Within HSE06, GaAlO3 (Pna21) is found to have a calculated direct band gap of 5.48 eV, a mass density of 5.01 g/cc and an E_compound − E_competing phases of 30 meV atom⁻¹. When GaAlO3 (alloy, R-3c) is measured, the band gap is 6.45 eV (film, XPS energy-loss onset).

trisodium oxybromide antiperovskite was studied in HSE06, where its calculated direct band gap equals 3.40 eV.

Sr2Hf3O8 (C2/m) was studied in HSE06, where its calculated direct band gap equals 6.15 eV, its mass density equals 7.05 g/cc and its E_compound − E_competing phases equals 46 meV atom⁻¹.

Within HSE06, Si19Te8 (R3c) is found to have a calculated direct band gap of 1.44 eV and a calculated electronic band gap E_g with SOC included of 1.31 eV.